Simulation summary

## Ir₂Zr in Cmmm
r²SCAN results
density: 16.25 g/cm³
mean distance to the nearest neighbour: 2.759 Å
lattice constant a: 3.991 Å
lattice constant b: 12.42 Å
lattice constant c: 3.923 Å
mean distance from the Zr site to its 12 nearest neighbours: 2.870 Å

## Al₃Pd₂Y in P6/mmm, +1.5% biaxial strain in the (10-10) plane
r2SCAN+SOC results
density of states within about 0.2 eV of the Fermi level: 0.394 states/eV per atom
energy relative to the unstrained cell: 6.111 meV/atom
mean in-plane stress, positive in tension: 3.651 GPa

## Al₃As₂Ga₂P₃ in R3m, +1% biaxial strain in the (0001) plane
r2SCAN+rVV10 results
energy relative to the unstrained cell: 2.511 meV/atom
mean in-plane stress, positive in tension: 1.867 GPa

## BeLiP in F4̄3m
PET-OMAD-S (machine-learned potential) results
volume: 12.7 Å³ per atom
lab value: BeLiP (P4/nmm): volume = 13.15 Å³/atom (diffraction)

## AlTe in Fm3̄m
r2SCAN+D3(BJ) results
density of states within about 0.2 eV of the Fermi level: 0.418 states/eV per atom
mean Fermi velocity: 10.29 10⁵ m/s
energy relative to the R3m structure: 215.1 meV/atom

## CuGe₂MnY in I4̄m2, +1.5% uniaxial strain along [110]
HSE results
density of states within about 0.2 eV of the Fermi level: 0.308 states/eV per atom
spin polarisation near the Fermi level: -45.68 %
largest spin moment on one atom: 4.080 μB
energy relative to the unstrained cell: 1.572 meV/atom
uniaxial stress, positive in tension: 1.853 GPa

## LiScSe₂ in P3̄m1
WC results
remark: doubtful: it includes the strain energy of another functional's geometry
formation energy: -1.62 eV per atom

## NbRu₂Ta₂W in Cmmm, +3% uniaxial strain along [001]
r²SCAN results
longest distance from Ru to its first shell of neighbours: 3.283 Å
mean transverse strain: -0.974 %